DFT results

* ScBiAl2O6 in R32: DFT-PBEsol (remark: doubtful: it includes the strain energy of another functional's geometry) E_f -2.75 eV atom⁻¹
* FeB in I41/amd, on the lattice of MoB: rev-vdW-DF2 computed VBM–CBM gap 0.00 eV [experiment: unstrained FeB (Pnma): band gap = 0 eV (a metal, no gap)]
* CaCNSb in R3m, pressurized to 0.5 GPa: DFT-PBE average volume per atom 23.7 A^3/atom
* MoSSe in P-6m2, pressurized to 1 GPa: HSE06@PBE computed Eg^dir 1.465 eV
* CdZnSeTe in P3m1, +3% biaxial strain in the (10-10) plane, other dimensions held: DFT-HSE06 computed VBM–CBM gap 1.25 eV
* MnCl2, two-dimensional structure: rVV10 (remark: not the ground state) E_vac − E_CBM 4.82 eV
* InAl2As2Sb in P3m1: PET-OMat-S (machine-learned potential) bulk modulus K 54 GPa
* HgGeSb2 in R3m, uniaxial strain ε = +1.6% along [0001]: MACE-MPA-0 (machine-learned potential) strain-induced change in total energy 0.937 meV per atom, uniaxial stress σ (positive in tension) 0.570 GPa
* Fe2AlO4 spinel in Fd-3m, +3.6% shear strain between [001] and [110]: DFT-PBEsol electronic density of states near the Fermi level (within about 0.4 eV) 0.431 states/eV per atom, largest atomic spin magnetic moment 3.808 μ_B, strain-induced change in total energy 3.089 meV per atom, τ 2.689 GPa
* BaCd2P2 in P-3m1, (11-20)-plane biaxial strain: +1%: PW91 directionally averaged hole effective mass (harmonic mean) 0.160 m0
* Ag2PdSiO4 in I-4m2: SevenNet-l3i5 (machine-learned potential) E_f -0.63 eV atom⁻¹
* AgMgHBr2 in P2/m: PBE+U (remark: doubtful) directionally averaged hole effective mass (harmonic mean) 0.901 m0
* B2 AuZn: DFT-PBE bulk modulus K 119 GPa [experiment: bulk modulus = 131.5 GPa (single crystal, from measured elastic constants)]
* MgSnO2 in P3m1, constrained to the MgZnO2 lattice: DFT-PBE electronic density of states near the Fermi level (within about 0.2 eV) 0.134 states/eV per atom
* YScAlInN4 in Cm, uniaxial strain ε = -2.4% along [001]: DFT-PBE directionally averaged hole effective mass (harmonic mean) 0.626 m0, strain-induced change in total energy 2.738 meV per atom, uniaxial stress σ (positive in tension) -2.829 GPa
* ZrSiC2 in P63mc, (10-10)-plane biaxial strain: -3%: AM05 (remark: doubtful: the k-points may have missed a band edge, or a crossing of bands) computed Eg^dir 0.780 eV